r2SCAN0 gives Li2GeO3 (Cmc21) a highest zone-center phonon frequency with LO-TO splitting of 941 cm-1.
r2SCAN predicts that LB4 (I4₁cd) (on the r2SCAN+rVV10 structure) (remark: of the electrons alone, at long wavelengths) has a refr. index of 1.60 and a birefringence δ of 0.0546. In experiments on it, the refractive index is 1.5422 (at 1100 nm, along c, 293 K) and the size of the birefringence is 0.055 (at 1014 nm).
r2SCAN+rVV10, corrected for spin-orbit coupling predicts that AgIO3 (Pca21) has an E_form of -0.35 eV per atom. When AgIO3 (Pca21) is measured, the formation enthalpy is -171.1 kJ/mol (298 K).
r2SCAN+D4 gives As1 Se2 Tl1 (P2₁/c) a V/N of 28.5 Å^3/atom. When it is measured, the volume is 27.29 Å³/atom (293 K, diffraction).
LDA gives alpha-BeH2 (Ibam) a bulk modulus K of 32 GPa.
LAK gives Cs2ZnGe3Te8 (P212121) an a of 8.395 Å, a lattice parameter b of 13.817 Å and a c lattice constant of 19.412 Å. In experiments on Cs2ZnGe3Te8 (P212121), a = 8.134, b = 13.114, c = 18.826 Å (293 K, diffraction, on the paper's own axes).
B3LYP predicts that Tm2S3 (Ia-3) (remark: 4f levels left out) has a calculated smallest direct gap of 3.71 eV.
B3LYP gives SrFe2As2 (I4/mmm) a V/N of 21.6 Å^3/atom. In the lab, it shows a volume of 19.04 Å³/atom (diffraction).
PBE gives V2AlC MAX phase (P63/mmc) an E_form of -0.53 eV per atom. In the lab, it shows a formation enthalpy of -188.3 kJ/mol (298 K, from measured equilibrium temperature).
HSE06 predicts that Ruddlesden-Popper Sr2TiO4 (I4/mmm) has a calculated bandgap energy of 3.56 eV. When it is measured, the band gap is 3.52 eV (powder, 295 K, diffuse reflectance).
r2SCAN gives zinc-blende GaP (F-43m) a cohesive energy of 3.64 eV per atom. In experiments on it, the cohesive energy is 3.65 eV per atom (zincblende).
HSEsol gives cubic indium monophosphide (F4̄3m) an E_form of -0.32 eV per atom. Experiment gives it a formation enthalpy of -88.7 kJ/mol, or -0.46 eV/atom (298 K).